First-principles data

At the HSE06 hybrid DFT level, K2CsNbO4 [No. 82] shows a calculated electronic band gap of 4.93 eV.

At the DD-PBE0 level, NKN [No. 6] shows a calculated electronic band gap of 3.73 eV.

As measured, AgAlSe2 (I-42d) has a band gap of 2.55 eV. According to HSE06 hybrid DFT, silver aluminium diselenide [No. 84] has a calculated electronic band gap of 3.58 eV.

Measurements on ZnS0.4Se0.6 (alloy, F-43m) find a band gap of 2.83 eV (film, optical transmittance). At the HSE06 hybrid DFT level, ordered ZnS0.4Se0.6 [No. 44] (uniaxial strain ε = -1.2% along [010]) shows a calculated electronic band gap of 2.72 eV.